orthorhombic SnZnO₂ (Cmc2₁, no. 36)
functional: rev-vdW-DF2
volume: 13.8 Å³/atom

orthorhombic NbVN₂ (Pmm2, no. 25)
functional: DFT (PBE)
density of states N(E) averaged over approximately EF ± 0.4 eV: 0.183 states/eV per atom

hexagonal IrAs (P6₃/mmc, no. 194), lattice fixed to that of CoAs
functional: DFT (PBEsol)
density of states N(E) averaged over approximately EF ± 0.2 eV: 0.400 states/eV per atom
mean magnitude of the group velocity on the Fermi surface: 8.520 10⁵ m/s

orthorhombic CaZrMn₂Co₂ (Imm2, no. 44), ε_biax = +2% in the (001) plane
functional: DFT (PBEsol)
volume: 14.6 Å³/atom

tetragonal ordered Zr₀.₅Ti₀.₅Se₂ (I-4m2, no. 119), +1.5% axial strain in the [100] direction
functional: GFN1-xTB (tight binding)
density of states N(E) averaged over approximately EF ± 0.2 eV: 0.528 states/eV per atom
strain energy per atom: 2.507 meV per atom
longitudinal stress in uniaxial tension (+) or compression (−): 2.255 GPa

orthorhombic ordered Ta₀.₅Nb₀.₅P (Imm2, no. 44), ordered Imm2 structure with 17% unlike-atom pairs
functional: DFT-LDA
volume: 15.3 Å³/atom

wurtzite ZnS (P6₃mc, no. 186)
functional: RPBE+D3
volume: 19.6 Å³/atom
lab value: volume 19.81 Å³/atom (diffraction)

WN (P63mc)
functional: TPSS
remark: doubtful: it includes the strain energy of another functional's geometry
ΔE relative to I4/mmm: 6.58 meV per atom